- MoSi2C3 in P3m1: DFT (PBEsol) N(E) within ~0.2 eV of E_F 0.242 states/eV per atom, G_Hill 125.3 GPa, Young's modulus (Voigt–Reuss–Hill average) 317.0 GPa, elastic tensor component C11 426.7 GPa, elastic tensor component C12 133.0 GPa, elastic tensor component C13 107.0 GPa
- AlCuPt in P3m1, #156: EAM (force field) (remark: doubtful: it relaxed to a cell whose proportions differ from the given one's by over 8%) G_Hill 45.95 GPa, Young's modulus (Voigt–Reuss–Hill average) 124.9 GPa, elastic tensor component C11 236.1 GPa, elastic tensor component C12 129.9 GPa, elastic tensor component C13 96.80 GPa, elastic tensor component C33 214.8 GPa
- rock-salt ScN in Fm-3m: DFT (PBEsol) average volume per atom 11 Å3/atom; vs expt.: volume 10.94 Å³/atom (diffraction)
- fcc lanthanum: AM05 bulk modulus K 28 GPa; vs expt.: bulk modulus 24.8 GPa (fcc)